We ran r²SCAN0+SOC on PbHg3S4 (space group I-42m) and found that its atomic volume is 27.4 Å3/atom.
We ran r²SCAN+rVV10 on wolframite-type nickel tungstate (+1.5% (010) biaxial strain) (remark: not the ground state) and found that its atomic volume is 10.7 Å3/atom. Experimentally, unstrained NiWO4 (P2/c) has a volume of 10.65 Å³/atom (diffraction).
When alpha-titanium (space group P63/mmc) ([11-20] axis strained uniaxially by +0.5%) is calculated with LDA, the atomic volume is 16.2 Å3/atom. Measurements on unstrained Ti (P63/mmc) find a volume of 17.66 Å³/atom (diffraction).
We ran LDA on Rb2HI (space group P4/mmm) and found that its atomic volume is 39.2 Å3/atom.
We ran PET-OMat-S (machine-learned potential) on BaMgTe2 (space group Cmcm) and found that its atomic volume is 37.6 Å3/atom.
When ZrNi3 (space group Fmmm) is calculated with r2SCAN, the atomic volume is 12.9 Å3/atom. In the lab, ZrNi3 (P63/mmc) shows a volume of 13.27 Å³/atom (diffraction).
When TaTiN2 (space group Cmc21) is calculated with LDA, the atomic volume is 9.9 Å3/atom.
When ZrIrCoAl (space group F-43m) (+1.2% (001) biaxial strain) is calculated with r2SCAN, the atomic volume is 15.3 Å3/atom.
When TaW3 (space group P4/nmm) is calculated with HSE06, the atomic volume is 16.3 Å3/atom.
We ran PBEsol on CaYS2 (space group R-3m) and found that its atomic volume is 21.1 Å3/atom.
We ran r2SCAN on Nb3MoSi2Ge2 (space group Pmm2) (remark: doubtful: it relaxed to a cell whose proportions differ from the given one's by over 8%) and found that its atomic volume is 16.3 Å3/atom.
When lanthanum oxyselenide (space group P-3m1) (at p = 2 GPa) is calculated with r2SCAN, the atomic volume is 20.3 Å3/atom. In the lab, La2O2Se (P-3m1) at ambient pressure shows a volume of 20.44 Å³/atom (diffraction).